DFT results

formula; space group; system; functional; remark; formation energy [eV/atom]; measured
CaSc2ZrO6; P21/c, #14; -; MACE-MPA-0 (machine-learned potential); -; -3.35; -
TiHf2CN2; P-3m1, #164; -; PET-OMat-S (machine-learned potential); -; -1.53; -
Nd2Mn12As7; P-3; -; PBE; -; -0.32; -
PdSb; F-43m; -; SCAN; doubtful: it includes the strain energy of another functional's geometry; -0.13; -
Pt5SnSi; P4/mmm, #123; -; PBEsol; doubtful: it includes the strain energy of another functional's geometry; -0.50; -
MnSeO4; Cmcm, #63; -; PBEsol; not the ground state; -0.94; -
Al3PN2; Cmc21, #36; -; MACE-MPA-0 (machine-learned potential); -; -1.06; -
ZrSi5N8; I-4; -; PBEsol; doubtful: it includes the strain energy of another functional's geometry; -1.28; -
ordered W0.5Mo0.5O3; P4/mmm, #123; -; r2SCAN+rVV10; doubtful: it includes the strain energy of another functional's geometry; -2.16; -
YSc2AlN4; Cmme, #67; -; PBEsol; -; -1.66; -
NbOTe; Cmmm, #65; -; WC; doubtful: it includes the strain energy of another functional's geometry; -1.27; -
ordered Mo0.75W0.25S2; P-6m2, #187; -; r2SCAN+rVV10; doubtful: it includes the strain energy of another functional's geometry; -1.03; -
K2FeCoSe4; C2; -; MACE-MPA-0 (machine-learned potential); -; -0.63; -
BaSrZr2O6; P4/mmm, #123; -; MACE-MPA-0+D3(BJ) (machine-learned potential); -; -3.45; -
FeCo2Pd5; Pm, #6; -; MACE-MPA-0 (machine-learned potential); -; 0.00; -
Y2GaN3; P3m1, #156; -; AM05; doubtful: it includes the strain energy of another functional's geometry; -1.24; -
NaBe2BO3F2; R32; -; SevenNet-l3i5 (machine-learned potential); -; -2.80; -
TaWS2Te2; P-6m2, #187; -; PBE+D3(BJ); -; -0.62; -
VTa3Si4; Pmm2, #25; -; PBE; -; -0.28; -
M'-type YTaO4; -; started as Pc; LDA; doubtful: it includes the strain energy of another functional's geometry; -3.66; formation enthalpy -2067 kJ/mol (M' monoclinic, powder, 298 K, oxide melt solution calorimetry with literature oxide enthalpies)
PbTi2ZrS6; P4/mmm, #123; -; PBEsol; -; -0.87; -
SnGeSi; P3m1, #156; -; PET-MAD-S 1.6 (machine-learned potential); -; 0.10; -
ordered In0.625Ga0.375Se; P3m1, #156; -; LDA; doubtful: it includes the strain energy of another functional's geometry; -0.48; -
ordered MoS1.5Te0.5; P3m1, #156; -; PBE+D3(BJ); -; -0.78; -
ordered Ga0.5In0.5Sb; C2/m, #12; -; PBEsol; doubtful: it includes the strain energy of another functional's geometry; 0.02; -
BaSrCrBiSe6; F-43m, #216; -; PBE; -; -0.76; -
AgGaO2; I-42d, #122; -; MACE-MPA-0 (machine-learned potential); -; -1.31; -
Cr4O5; Cmcm, #63; -; PBEsol; doubtful: it includes the strain energy of another functional's geometry; -1.68; -
ordered Mg0.375Zn0.625O; Amm2, #38; -; LDA; doubtful: it includes the strain energy of another functional's geometry; -2.10; -
TaNiSi; F-43m, #216; -; WC; -; -0.37; -
MnNiS2; Imma, #74; -; LDA; -; -0.41; -
Nb3Ta3PtAl; R3, #146; -; r2SCAN; -; -0.34; -